tetragonal MnO₂ (space group P4₂nm)
functional: PBEsol
m_h* (harmonic average over directions): 1.974 m₀
largest single-site spin moment (m_max): 2.468 μB
observed: MnO2 (rutile, P42/mnm): ordered moment = 2.34 μB (for Mn, neutron scattering)

orthorhombic MoZrS₄ (space group Cmmm)
functional: r²SCAN
a: 8.496 Å
b lattice parameter: 8.583 Å
c-axis lattice parameter: 3.456 Å
calculated density: 4.157 g/cm3
mean nearest-neighbour (NN) spacing: 2.431 Å

hexagonal WMoS₂Te₂ (space group P6̄m2), +0.5% axial strain in the [0001] direction
functional: PET-OMAD-S+D3(BJ) (machine-learned potential)
mean atomic volume: 19.4 Å³/atom

Si3C (space group R3m), at 5 GPa
functional: PBEsol
calculated E_gap: 0.00 eV

orthorhombic TiTa₂NbO₈ (space group Immm), at a pressure of 6 GPa
functional: TPSS
D(E) averaged from about 0.4 eV below to about 0.4 eV above E_F: 0.499 states/eV per atom

tetragonal ordered GeS₀.₅Te₀.₅ (space group P4/mmm)
functional: MACE-MPA-0 (machine-learned potential)
mean atomic volume: 23.8 Å³/atom

Sr3Mo2O9 (space group R-3c), at 6 GPa
functional: LDA
calculated E_gap: 2.64 eV

rhombohedral BiFeO₃ (space group R3c), ↑↓↑↓ spin stacking of (0001) planes
functional: PBE
remark: doubtful: it includes the strain energy of another functional's geometry
energy difference E − E(FM start): -391.7 meV per Fe atom